Within GGA-PBEsol, InCsBr3 [Imm2] is found to have a lowest optical phonon frequency at Γ (imaginary shown as negative) of 24.21 1/cm, an average electronic part of the relative permittivity of 3.086 and a long-wavelength refractive index n∞ averaged over polarisation directions of 1.757. Within optPBE-vdW, Zr3As [Pm-3n] is found to have an average volume per atom of 21 A^3/atom. NbAl2LiO6 [R3] was studied in GGA-PBEsol (remark: without LO-TO splitting), where its highest optical phonon frequency at Γ equals 732 1/cm. zinc-blende ZnS [F-43m] (-2% biaxial strain in the (111) plane) was studied in PET-MAD-S 1.6 (machine-learned potential), where its average volume per atom equals 19 A^3/atom. In the lab, unstrained ZnS (F-43m) shows a volume of 20.51 Å³/atom (diffraction). ZrV5N6 [P-3m1] was studied in GGA-PBEsol, where its elastic constant C33 equals 490.2 GPa, its elastic constant C44 equals 210.8 GPa, its νH equals 0.288, its isotropic aggregate VP equals 9.002 km/s, its polycrystalline transverse sound velocity equals 4.912 km/s and its elastic Debye temperature θD equals 784.7 K. Within vdW-DF-cx, Mg2ZrTaN4 [P2/m] is found to have a calculated electronic band gap of 0.0 eV. AlGa2N3 [I-4m2] (uniaxial strain ∥ [110]: -0.8%) was studied in HSE, where its calculated electronic band gap equals 3.7 eV. Experiment gives AlGa2N3 (alloy, P63mc) a band gap of 4.09 eV (film, photoluminescence peak). Within GGA-PBEsol, La2Cr2O3S2 [I4/mmm] (remark: not the ground state) is found to have a magnetic moment of 0.4 Bohr magnetons per atom.